Computed values

Task: estimate the HSE06 result for BaZnBe2(BO3)2F2 (P-3).
Answer: volume 10.2 Å^3/atom

Q: What does r²SCAN+rVV10 give for GaIrSe3 (R3m)?
A: The volume is 22.2 Å^3/atom.

Task: estimate the r²SCAN result for Y3Re7In2 (R-3m).
Answer: volume 19.0 Å^3/atom

Task: estimate the r²SCAN result for ordered ScGa0.5Al2.5 (I4/mmm).
Answer: volume 16.9 Å^3/atom

Q: What does r²SCAN give for Bi3S4Cl (C2/m)?
A: The volume is 30.5 Å^3/atom.

Q: What does r²SCAN give for LuInS2 (R-3m)?
A: The volume is 24.6 Å^3/atom.

Task: estimate the PBEsol result for Ag2BeSiO4 (I-4).
Answer: volume 11.0 Å^3/atom

Task: estimate the HSE06 result for AgIr3S6 (C2/m).
Answer: volume 19.2 Å^3/atom

Q: What does r²SCAN give for Sc19Zr8N26 (Fm-3m)?
A: The volume is 11.8 Å^3/atom.

Q: What does r²SCAN+rVV10 give for Ca3GeSe4 (P4/mmm)?
A: The volume is 24.9 Å^3/atom.

Task: estimate the r²SCAN result for LiVS2 (P6_3/mmc).
Answer: volume 14.9 Å^3/atom
Experiment gives LiVS2 (P-3m1) a volume of 15.19 Å³/atom (diffraction).

Task: estimate the HSE06 result for LiGaGe2N4 (Pc).
Answer: volume 11.0 Å^3/atom

Q: What does PBEsol give for PbCeTeO6 (P212121)?
A: The volume is 14.4 Å^3/atom.

Q: What does r²SCAN give for ReAlSi (P4/nmm)?
A: The volume is 13.5 Å^3/atom.

Q: What does r²SCAN give for Ag3Ru4Te8SeCl (Pm)?
A: The volume is 22.9 Å^3/atom.

Task: estimate the r²SCAN+rVV10 result for CsSbTe4 (C2/c).
Answer: volume 41.3 Å^3/atom